Simulation summary

hexagonal PtSn
functional: PBEsol
volume: 20.0 Å³ per atom
experiment: volume = 19.78 Å³/atom (diffraction)

AlTi (P63/mmc, No. 194)
functional: PBEsol
resistivity at 300 K: 38.2 μΩ cm
experiment: AlTi (P4/mmm): resistivity = 31 μΩ cm (295 K)

hexagonal GaN, at 8 GPa
functional: PET-MAD-S 1.6 (machine-learned potential)
volume: 10.9 Å³ per atom
experiment: GaN (P63mc) at ambient pressure: volume = 11.52 Å³/atom (diffraction)

B2NP (P3m1), +0.75% biaxial strain in the (0001) plane
functional: PBEsol
remark: doubtful: the gap is so narrow that the bands may be inverted
hole mass (harmonic mean over directions): 0.320 m_e

HgMgS2 (P-4m2, No. 115), biaxially strained by +2% in the (001) plane
functional: r2SCAN
hole mass (harmonic mean over directions): 0.417 m_e
energy relative to the unstrained cell: 2.710 meV/atom
mean in-plane stress, positive in tension: 0.902 GPa

B2 RuZr (Pm-3m, No. 221), biaxially strained by +1.5% in the (001) plane
functional: WC
calculated band gap: 0.00 eV

Ag (Fm-3m, No. 225), at 1.5 GPa
functional: PBE
volume: 17.6 Å³ per atom
experiment: Ag (Fm-3m) at ambient pressure: volume = 16.87 Å³/atom (diffraction)

AuLi2Sn (F-43m, No. 216)
functional: PBEsol
bulk modulus: 66 GPa

NiZn3 (P4/mmm, No. 123)
functional: PET-OMat-S (machine-learned potential)
energy of formation: -0.12 eV per atom

NaCl-type LuS, biaxially strained by +0.75% in the (001) plane
functional: PET-OMat-S (machine-learned potential)
volume: 19.7 Å³ per atom
experiment: unstrained LuS (Fm-3m): volume = 19.21 Å³/atom (diffraction)

beta-AlLi (Fd-3m, No. 227), +1.5% uniaxial deformation along [111]
functional: r2SCAN
calculated band gap: 0.00 eV
experiment: unstrained AlLi (NaTl type, Fd-3m): band gap = 0 eV (metallic, no gap)

B3 OZn, biaxially strained by +1.5% in the (111) plane
functional: RPBE
energy relative to the unstrained cell: 3.751 meV/atom
mean in-plane stress, positive in tension: 3.233 GPa

AlGaN2 (P-4m2)
functional: PBEsol
density: 4.734 g/cm³
mean distance to the nearest neighbour: 1.915 Å
lattice constant a: 3.143 Å
lattice constant c: 8.858 Å
mean distance from the Ga site to its 4 nearest neighbours: 1.945 Å

Al2InN4Sc (P4mm, No. 99)
functional: PBEsol
remark: doubtful
mean electron mass: 0.26 electron masses

C2SiTa (P-6m2, No. 187)
functional: r²SCAN+SOC
calculated band gap: 0.00 eV

CdMgTe2 (Cm, No. 8)
functional: HSE06@PBE
calculated band gap: 2.27 eV